According to r2SCAN+U, Cu3Co4O12 (space group Im-3, #204) has a volume of 9.1 Å³ per atom. At the r2SCAN+rVV10 level, C3H8NaO6P (space group P2_1/c, #14) shows a volume of 9.1 Å³ per atom. When it is measured, the volume is 9.50 Å³/atom (150 K, diffraction). At the r2SCAN level, Sc6AgAu5 (space group Cmmm) shows a volume of 19.5 Å³ per atom. According to r2SCAN, ScVCo (space group Imma, #74) has a volume of 14.7 Å³ per atom. At the r2SCAN+U level, SrNiF5 (space group P21/c) shows a volume of 12.7 Å³ per atom. At the r2SCAN level, CsBaInF6 (space group Imma, #74) shows a volume of 20.6 Å³ per atom. According to r2SCAN+rVV10, HAsTeO5 (space group P2_1/c, #14) has a volume of 12.4 Å³ per atom. According to r2SCAN+rVV10, Tl3UNp3S8 (space group R-3m) has a volume of 28.5 Å³ per atom. At the r2SCAN+rVV10 level, SnSe2 (space group Ibam, #72) shows a volume of 32.6 Å³ per atom. As measured, SnSe2 (P-3m1) has a volume of 25.74 Å³/atom (diffraction). According to r2SCAN+rVV10, Fr4AmO4 (space group C2/m, #12) has a volume of 25.7 Å³ per atom. At the r2SCAN level, Ti2RhIr (space group Cmmm) shows a volume of 14.8 Å³ per atom. According to r2SCAN, TaPtAl (space group F-43m, #216) has a volume of 18.3 Å³ per atom. According to r2SCAN, Y3Mg3ZnGa2 (space group P-62m, #189) has a volume of 22.4 Å³ per atom. According to r2SCAN, Y2Ni4Ga3Si (space group P-4m2, #115) has a volume of 15.7 Å³ per atom. According to r2SCAN+rVV10, C32H26N2O4 (space group P-1, #2) has a volume of 8.5 Å³ per atom. In experiments on it, the volume is 8.84 Å³/atom (150 K, diffraction). According to r2SCAN, ZrCuB (space group Cmcm) has a volume of 12.8 Å³ per atom.